Calculated properties

According to r2SCAN, MgZn3Ag2F10 (Cm) has an E_form of -2.4 eV per atom.

According to HSE06, Ta-site Zr (next to 4 Ta and 4 W) in Ta₄W₃ (#166) (1/16 substitution) has an energy of substitution of 0.9 eV.

According to rev-vdW-DF2, Sc5Si3 (I4/mcm) has a density of states within about 0.4 eV of the Fermi energy of 1.018 states/eV per atom.

At the PBEsol level, neutral Cu in an interstitial position in InGa₅As₅Sb (#6) (24-site supercell) shows a calculated E_LUMO − E_HOMO of 0.000 eV.

According to HSE12, a neutral Cr vacancy in CrNi2 (I4/mmm) (27-atom cell) has a density of states within about 0.4 eV of the Fermi energy of 0.602 states/eV per atom.

According to rVV10, CaBi2S4 (R-3m) (remark: without LO-TO splitting) has a highest phonon wavenumber at q = 0 (without LO–TO splitting) of 264 cm-1.

According to LDA, baddeleyite-type TiO₂ (remark: doubtful: it includes the strain energy of another functional's geometry) has an E_form of -3.4 eV per atom. In experiments on TiO2 (TiO2 type), the formation enthalpy is -945 kJ/mol, or -3.26 eV/atom.

According to PBEsol, S-site As (site 2 of 3) in Ag₂GeSbS₄ (#31) (1/16 substitution) (remark: doubtful: the cells may differ in a second way, such as a distortion that only some of them made, so their differences needn't come from the stated change) has a density of states within about 0.4 eV of the Fermi energy of 0.176 states/eV per atom.

At the optPBE-vdW level, Zn-site Cd in MnZnTi₂O₆ (#146) (1/4 substitution) shows a M_tot per cell of 20 μ_B and a largest local magnetic moment (spin contribution) of 4.337 μ_B.

According to r2SCAN, the BaGaAl(112̄0) surface (#187) (thickness t = 17.7 Å) has a mean NN distance of 2.872 Å, a geometric slab thickness excluding atomic radii of 15.89 Å and a min. internuclear distance of 2.460 Å.

At the PET-MAD-S 1.6+D3(BJ) (machine-learned potential) level, Zn₂HgIn₃P₃S₃ (#8) shows a polycrystalline shear modulus in the Voigt-Reuss-Hill approximation of 28.06 GPa, an isotropic Young's modulus in the Voigt–Reuss–Hill (VRH) scheme of 73.73 GPa, a max. Γ phonon freq. (computed cell) of 375.4 cm-1, a ΔE_mix vs. R3m HgInPS and R3m ZnInPS of -5.497 meV per atom, a νH of 0.314 and a polycrystalline longitudinal elastic wave velocity vl of 4.502 km s⁻¹.

According to PBEsol, Mn₃Co₂IrSi₆ (#12) has a density of states within about 0.4 eV of the Fermi energy of 0.425 states/eV per atom, a polycrystalline shear modulus in the Voigt-Reuss-Hill approximation of 101.3 GPa, an isotropic Young's modulus in the Voigt–Reuss–Hill (VRH) scheme of 267.5 GPa, a max. Γ phonon freq. (computed cell) of 400.9 cm-1, a ΔE_mix vs. P4/mmm MnCoSi₂ and P4/mmm MnIrSi₂ of 11.37 meV per atom and a νH of 0.320.

At the HSE06+D3 level, a sheet of Bi2Se2Te (R3m) (3 layers) shows a calculated minimum vertical band gap of 0.422 eV. Experiment gives bulk Bi2Se2Te (alloy, R-3m) a band gap of 0.25 eV (ARPES at 10-80 K).

According to vdW-DF-C09, the (100) surface of Cu2GeSeTe2 (Imm2) (4.2 Å film) has an electron affinity (EA) of 3.9 eV.

At the r2SCAN level, Ca₂NH (#227) shows an E_form of -0.9 eV per atom.

According to r2SCAN, Na-site Li (site 2 of 3) in Na₂PdO₃ (#12) (1/12 substitution) has a calculated maximum bandgap in the neighbourhood of the Fermi energy of 1.500 eV and a calculated E_LUMO − E_HOMO of 1.500 eV.

According to HSE12, Ti4Zr2Co5Rh (I4/mmm) has a calculated bandgap of 0.0 eV.

At the BEEF-vdW level, neutral antisite La on the Ba sublattice in BaLa₃Ag₄ (#123) (32-site supercell) shows a density of states within about 0.4 eV of the Fermi energy of 1.134 states/eV per atom.

At the r2SCAN level, AgO (#131) shows a length of lattice vector a of 3.235 Å, a c lattice constant of 5.547 Å, a D_calc of 7.086 g cm⁻³, a mean NN distance of 2.131 Å and an average distance from Ag to its 4 nearest neighbors of 2.131 Å. Measurements on AgO (P21/c) find a density of 7.483 g/cm³ (298 K).

At the HSE06 level, FeCN₂ (#194) (remark: not the ground state) shows a largest local magnetic moment (spin contribution) of 3.663 μ_B.

According to r2SCAN, O-site N (site 1 of 3) in CaSeO₄ (#64) (1/16 substitution) has a M_tot per cell of 1 μ_B and a largest local magnetic moment (spin contribution) of 0.629 μ_B.

According to MACE-MPA-0 (machine-learned potential), AgBiSb₂Te₄ (#139) has a K0 of 42 GPa.

According to HSE06, AuSnAs (#5) (remark: doubtful: the gap is so narrow that the bands may be inverted) has a conduction-band effective mass of 0.28 m_0.

At the r2SCAN level, a neutral Sc vacancy in YScGa2N4 (P2/m) (32-atom cell) shows an average outward relaxation of the first-neighbor shell around the defect of 0.153 Å and a maximum change in position of a host atom of 0.345 Å.